## hetaerolite (Mn2O4Zn)
BEEF-vdW results
computed bandgap: 1.04 eV
measured: band gap 1.7 eV (spinel, p-type)

## C15 ZrMo2 (Fd-3m)
LAK results
formation enthalpy: -0.12 eV per atom
measured: formation enthalpy -17.4 kJ/mol, or -0.06011 eV/atom (powder, high-temperature direct synthesis calorimetry)

## perovskite CoF3K (Pm-3m, no. 221)
HSE06+D3 results
formation enthalpy: -2.74 eV per atom

## Cs2P2Se6Sn (P2_1/c, no. 14)
B3LYP results
remark: it relaxed far from the starting structure
computed bandgap: 3.16 eV
measured: band gap 2.06 eV (monoclinic)

## UO (Fm-3m)
DFT-PBEsol results
cell length a: 4.790 Å
measured: a = 4.92 Å (NaCl type, 298 K)

## spinel CdCr2Se4
r2SCAN0 results
computed bandgap: 2.15 eV
measured: optical gap 1.3 eV (spinel, 298 K)

## alunite (Al3H6KO14S2)
r2SCANh results
computed bandgap: 7.56 eV

## Tl2BiP2S7 (C2/c)
MS2 results
cell length a: 23.270 Å
length of lattice vector b: 6.739 Å
length of lattice vector c: 18.756 Å
lattice angle β: 120.37 °